At the r2SCAN+D3(BJ) level, BiSbS2I2 (Pmn21) shows a formation energy of -0.60 eV per atom.
According to GGA-PBEsol, Mg3ZnTe2Se2 (Cmmm) has a volume of 22.6 Å³ per atom.
At the GGA-PBE level, a (100)-oriented ZnSiO3 surface (C2/m) (5.9 Å thick film) shows a calculated band gap of 2.98 eV.
At the rigid-ion Morse (force field) level, ordered Sn0.5Si0.5O2 (Cmmm) shows a bulk modulus of 259 GPa.
According to r2SCAN+D3(BJ), a (111)-oriented Au surface (4.7 Å thick film) has a work function of 5.46 eV. When it is measured, the work function is 5.31 eV (fcc, (111) face).
According to RPBE, ZrTa2C3 (P-3m1) has a density of states within about 0.4 eV of the Fermi level of 0.294 states/eV per atom.
At the r2SCAN+rVV10 level, Mo3VS7Se (Cm) shows a density of states within about 0.4 eV of the Fermi level of 0.242 states/eV per atom.
According to PBE+D3(BJ), a free-standing 2D crystal of TaWSe4 (C2/m) (layer number N = 1) has a formation energy of -0.55 eV per atom.
At the PBE0@PBE level, the (100) surface of B3Sb2As (Imm2) (7.2 Å film) shows an electron affinity of 3.89 eV.
According to LDA, a (10-11)-oriented Mo2N surface (R-3m) (9.8 Å thick film) has a mean distance to the nearest neighbour of 2.073 Å, a distance between the film's outermost nuclei of 8.025 Å and a shortest distance between two atoms of 2.022 Å.
At the MACE-MPA-0 (machine-learned potential) level, Ti12Al3InN4 (Im-3m) shows an elastic Debye temperature of 568.4 K.
According to GGA-PBEsol, diamond cubic Si (Fd-3m) has a highest zone-centre vibration of the computed cell of 509.8 cm⁻¹.
At the GGA-PBE level, Pt2SeTe3 (Cm) shows a density of states within about 0.2 eV of the Fermi level of 0.379 states/eV per atom.
According to LDA, a S-for-O substitution (S_O) (site 1 of 4) in CdSn5O6 (Pmm2) (1-in-12 replacement) (remark: doubtful: it includes the strain energy of another functional's geometry) has a substitution energy of 2.74 eV.
At the GGA-PBE level, a (001)-oriented tetragonal MoO2 surface (6.4 Å thick film) shows a surface energy of 0.99 J/m².
According to GGA-PBEsol, L12 FePd3 has a density of states within about 0.2 eV of the Fermi level of 0.901 states/eV per atom, a mean Fermi velocity of 3.002 10⁵ m/s, a spin polarisation near the Fermi level of -45.74 % and a largest spin moment on one atom of 3.209 μB. In the lab, FePd3 (Pm-3m) shows an ordered moment of 2.73 μB (AuCu3 type, for Fe, literature value, atomic order possibly incomplete).
According to HSE06@PBE, a (11-20)-oriented CaCdF4 surface (R-3m) (5.7 Å thick film) has an ionization energy of 8.42 eV.
According to PET-OMAD-S (machine-learned potential), CdZn2SSe2 (Cm) has a lowest optical phonon at the zone centre (negative if imaginary) of 50.67 cm⁻¹.
At the GGA-PBEsol level, ordered In0.5Al0.5N (Pmc21) shows a volume of 12.8 Å³ per atom.
At the GGA-PBEsol level, a (100)-oriented slab of InAl6 (thickness ≈ 14 Å, indexed as {221} in the underlying cubic cell, Sn substituted for the outermost Al) shows a mean distance to the nearest neighbour of 2.815 Å, a height between the outermost atoms of 14.56 Å and a distance from a replaced site to the nearest atom of the rest of the film of 2.897 Å.
At the rev-vdW-DF2 level, graphite (C) (P63/mmc) shows a volume of 8.7 Å³ per atom. Experimentally, it has a volume of 8.82 Å³/atom (diffraction).
According to LDA, a (11-20)-oriented Hg3Zn2SeTe4 surface (R3m) (6.6 Å thick film) (remark: doubtful: it includes the strain energy of another functional's geometry) has a surface energy of 0.27 J/m².
At the LDA level, the (11-20) surface of Sr2H3I (P-3m1) (6.4 Å film) shows an ionization energy of 4.11 eV.
According to LDA, a neutral Mo antisite on the Te site (Mo_Te) (next to 3 Mo) in WMoSe2Te2 (P3m1) (24 atoms per supercell) has a calculated widest gap near the Fermi level of 0.278 eV and a calculated gap between filled and empty levels of 0.000 eV.